| Crystal | Symmetry | Case | experiment | Theory | Remark | Result |
|---|---|---|---|---|---|---|
| As3Cs2NaO9 | P2_13 | temperature: 300 | - | DFT (r2SCAN) | - | κL along the highest-κ direction at 300 K (r2SCAN, BTE) 0.38 W/(m·K); r2SCAN-BTE orientationally averaged lattice thermal conductivity at 300 K in the isotopically pure limit 0.38 W/(m·K); Γ_4ph/Γ_total of heat-carrying phonons at 300 K (r2SCAN, BTE) 12.0 %; κ-weighted median phonon MFP (r2SCAN, BTE, 300 K) 16.8 nm; a-axis lattice thermal conductivity at 300 K (r2SCAN, phonon BTE) 0.38 W/(m·K); b-axis lattice thermal conductivity at 300 K from the Boltzmann transport equation with r2SCAN 0.38 W/(m·K) |
| GeSbTe3 | R-3 | temperature: 300 | - | r²SCAN+rVV10 | - | κL along the highest-κ direction at 300 K (r2SCAN, BTE) 2.25 W/(m·K); r2SCAN-BTE orientationally averaged lattice thermal conductivity at 300 K in the isotopically pure limit 1.76 W/(m·K); Γ_4ph/Γ_total of heat-carrying phonons at 300 K (r2SCAN, BTE) 7.6 %; κ-weighted median phonon MFP (r2SCAN, BTE, 300 K) 32.2 nm; a-axis lattice thermal conductivity at 300 K (r2SCAN, phonon BTE) 2.25 W/(m·K); b-axis lattice thermal conductivity at 300 K from the Boltzmann transport equation with r2SCAN 2.25 W/(m·K) |
| chalcopyrite N2SiZn | - | temperature: 300 | - | DFT (r2SCAN) | - | κL along the highest-κ direction at 300 K (r2SCAN, BTE) 57.65 W/(m·K); r2SCAN-BTE orientationally averaged lattice thermal conductivity at 300 K in the isotopically pure limit 56.43 W/(m·K); Γ_4ph/Γ_total of heat-carrying phonons at 300 K (r2SCAN, BTE) 4.0 %; κ-weighted median phonon MFP (r2SCAN, BTE, 300 K) 628.2 nm; a-axis lattice thermal conductivity at 300 K (r2SCAN, phonon BTE) 52.04 W/(m·K); b-axis lattice thermal conductivity at 300 K from the Boltzmann transport equation with r2SCAN 52.04 W/(m·K) |
| Si2TeSe3 | C2 | temperature: 300 | - | r²SCAN+rVV10 | - | κL along the highest-κ direction at 300 K (r2SCAN, BTE) 6.32 W/(m·K); r2SCAN-BTE orientationally averaged lattice thermal conductivity at 300 K in the isotopically pure limit 5.37 W/(m·K); Γ_4ph/Γ_total of heat-carrying phonons at 300 K (r2SCAN, BTE) 9.5 %; κ-weighted median phonon MFP (r2SCAN, BTE, 300 K) 40.8 nm; a-axis lattice thermal conductivity at 300 K (r2SCAN, phonon BTE) 4.67 W/(m·K); b-axis lattice thermal conductivity at 300 K from the Boltzmann transport equation with r2SCAN 4.50 W/(m·K) |
| InN | - | temperature: 300, grain: 20 | thermal conductivity 120 W/(m K) (295 K), thermal conductivity 1.2 W/(cm K) | r²SCAN+rVV10 | without scattering by electrons | κL along the highest-κ direction at 300 K (r2SCAN, BTE) 126.51 W/(m·K); r2SCAN-BTE orientationally averaged lattice thermal conductivity at 300 K in the isotopically pure limit 119.11 W/(m·K); a-axis lattice thermal conductivity at 300 K (r2SCAN, phonon BTE) 113.36 W/(m·K); b-axis lattice thermal conductivity at 300 K from the Boltzmann transport equation with r2SCAN 113.36 W/(m·K); lattice thermal conductivity along the c axis at 300 K (BTE, r2SCAN) 126.51 W/(m·K) |
| Al4P4SZn | P3m1 | temperature: 300, grain: 20 | - | DFT (r2SCAN) | - | κL along the highest-κ direction at 300 K (r2SCAN, BTE) 33.65 W/(m·K); r2SCAN-BTE orientationally averaged lattice thermal conductivity at 300 K in the isotopically pure limit 27.93 W/(m·K); Γ_4ph/Γ_total of heat-carrying phonons at 300 K (r2SCAN, BTE) 9.9 %; κ-weighted median phonon MFP (r2SCAN, BTE, 300 K) 93.1 nm; a-axis lattice thermal conductivity at 300 K (r2SCAN, phonon BTE) 33.65 W/(m·K); b-axis lattice thermal conductivity at 300 K from the Boltzmann transport equation with r2SCAN 33.65 W/(m·K) |
| Tl8Cd3Zn9Te16 | P2 | temperature: 300 | - | DFT (r2SCAN) | - | κL along the highest-κ direction at 300 K (r2SCAN, BTE) 0.44 W/(m·K); r2SCAN-BTE orientationally averaged lattice thermal conductivity at 300 K in the isotopically pure limit 0.41 W/(m·K); Γ_4ph/Γ_total of heat-carrying phonons at 300 K (r2SCAN, BTE) 13.9 %; κ-weighted median phonon MFP (r2SCAN, BTE, 300 K) 39.4 nm; a-axis lattice thermal conductivity at 300 K (r2SCAN, phonon BTE) 0.40 W/(m·K); b-axis lattice thermal conductivity at 300 K from the Boltzmann transport equation with r2SCAN 0.38 W/(m·K) |
| As2S2Se | P2_1/c | - | - | r²SCAN+rVV10 | - | κL along the highest-κ direction at 300 K (r2SCAN, BTE) 2.31 W/(m·K) |
| MgO8Zn7 | Cm | - | - | DFT (r2SCAN) | - | κL along the highest-κ direction at 300 K (r2SCAN, BTE) 28.33 W/(m·K) |
| Cd6InSb4I3 | R3 | temperature: 300 | - | r²SCAN+rVV10 | - | κL along the highest-κ direction at 300 K (r2SCAN, BTE) 0.65 W/(m·K); r2SCAN-BTE orientationally averaged lattice thermal conductivity at 300 K in the isotopically pure limit 0.64 W/(m·K); Γ_4ph/Γ_total of heat-carrying phonons at 300 K (r2SCAN, BTE) 31.3 %; κ-weighted median phonon MFP (r2SCAN, BTE, 300 K) 42.2 nm; a-axis lattice thermal conductivity at 300 K (r2SCAN, phonon BTE) 0.65 W/(m·K); b-axis lattice thermal conductivity at 300 K from the Boltzmann transport equation with r2SCAN 0.65 W/(m·K) |
| As2Be3SiTe2 | P-4m2 | temperature: 300 | - | r²SCAN+rVV10 | - | κL along the highest-κ direction at 300 K (r2SCAN, BTE) 79.04 W/(m·K); r2SCAN-BTE orientationally averaged lattice thermal conductivity at 300 K in the isotopically pure limit 89.96 W/(m·K); Γ_4ph/Γ_total of heat-carrying phonons at 300 K (r2SCAN, BTE) 11.6 %; κ-weighted median phonon MFP (r2SCAN, BTE, 300 K) 199.1 nm; a-axis lattice thermal conductivity at 300 K (r2SCAN, phonon BTE) 79.04 W/(m·K); b-axis lattice thermal conductivity at 300 K from the Boltzmann transport equation with r2SCAN 79.04 W/(m·K) |
| AlGaN2 | P3m1 | temperature: 300 | - | DFT (r2SCAN) | - | κL along the highest-κ direction at 300 K (r2SCAN, BTE) 215.46 W/(m·K); r2SCAN-BTE orientationally averaged lattice thermal conductivity at 300 K in the isotopically pure limit 202.39 W/(m·K); Γ_4ph/Γ_total of heat-carrying phonons at 300 K (r2SCAN, BTE) 2.6 %; κ-weighted median phonon MFP (r2SCAN, BTE, 300 K) 537.3 nm; a-axis lattice thermal conductivity at 300 K (r2SCAN, phonon BTE) 215.46 W/(m·K); b-axis lattice thermal conductivity at 300 K from the Boltzmann transport equation with r2SCAN 215.46 W/(m·K) |
| CsGaP2 | P2_1/c | - | - | DFT (r2SCAN) | - | κL along the highest-κ direction at 300 K (r2SCAN, BTE) 2.61 W/(m·K) |
| pyrochlore Y2Ge2O7 | Fd-3m | temperature: 300 | - | DFT (r2SCAN) | - | κL along the highest-κ direction at 300 K (r2SCAN, BTE) 7.67 W/(m·K); r2SCAN-BTE orientationally averaged lattice thermal conductivity at 300 K in the isotopically pure limit 7.70 W/(m·K); Γ_4ph/Γ_total of heat-carrying phonons at 300 K (r2SCAN, BTE) 6.8 %; κ-weighted median phonon MFP (r2SCAN, BTE, 300 K) 46.5 nm; a-axis lattice thermal conductivity at 300 K (r2SCAN, phonon BTE) 7.67 W/(m·K); b-axis lattice thermal conductivity at 300 K from the Boltzmann transport equation with r2SCAN 7.67 W/(m·K) |
| Ag2CoS4Sn | I-4 | temperature: 300 | - | r²SCAN+rVV10 | without scattering by spins | κL along the highest-κ direction at 300 K (r2SCAN, BTE) 0.93 W/(m·K); r2SCAN-BTE orientationally averaged lattice thermal conductivity at 300 K in the isotopically pure limit 0.89 W/(m·K); a-axis lattice thermal conductivity at 300 K (r2SCAN, phonon BTE) 0.93 W/(m·K); b-axis lattice thermal conductivity at 300 K from the Boltzmann transport equation with r2SCAN 0.93 W/(m·K); lattice thermal conductivity along the c axis at 300 K (BTE, r2SCAN) 0.81 W/(m·K) |
| CaCuO6Pt2 | Cmmm | temperature: 300 | - | DFT (r2SCAN) | without scattering by spins | κL along the highest-κ direction at 300 K (r2SCAN, BTE) 57.06 W/(m·K); r2SCAN-BTE orientationally averaged lattice thermal conductivity at 300 K in the isotopically pure limit 38.88 W/(m·K); a-axis lattice thermal conductivity at 300 K (r2SCAN, phonon BTE) 31.99 W/(m·K); b-axis lattice thermal conductivity at 300 K from the Boltzmann transport equation with r2SCAN 25.65 W/(m·K); lattice thermal conductivity along the c axis at 300 K (BTE, r2SCAN) 57.06 W/(m·K) |